DFT results

| formula | space group | system | method | remark | calculated band gap [eV] | expt. |
|---|---|---|---|---|---|---|
| hexagonal GeSb₄Te₇ | P-3m1 | under biaxial strain of +2% in the (0001) plane | HSE06@PBE | doubtful: the step to a band edge, which was taken from another method's bands, may not hold here | 0.2 | GeSb4Te7 (amorphous): optical gap = 0.5 eV (film, optical transmission) |
| trigonal CrMoN₂ | P-3m1 | -3% biaxial strain parallel to (10-10), zero out-of-plane strain | PBEsol | doubtful | 0.0 | - |
| monoclinic ordered GeS₀.₅Se₀.₅ | Pm | under biaxial strain of +3% in the (001) plane | r²SCAN+rVV10 | - | 1.3 | unstrained GeS0.5Se0.5 (alloy, Pnma): band gap = 1.38 eV (polarised absorption and photoreflectance) |
| In2GaYN4 | Pm | - | LDA | - | 0.6 | - |
| trigonal CdZnSSe | P3m1 | under biaxial strain of +2% in the (0001) plane | HSE06@PBE | - | 2.0 | Cd0.5Zn0.5S0.5Se0.5 (wurtzite, P63mc): band gap = 2.45 eV (film, 300 K, optical transmission) |
| α-TeO₂ | - | under biaxial strain of +1.6% in the (001) plane | PBEsol | - | 2.6 | unstrained TeO2 (α, P41212): optical gap = 3.75 eV |
| trigonal ordered CdS₀.₅Se₀.₅ | P3m1 | under 0.5 GPa pressure | GW (G₀W₀@PBEsol) | - | 1.4 | - |
| hexagonal Sc₃In₂Ga₃ | P-6m2 | - | PBE | - | 0.0 | - |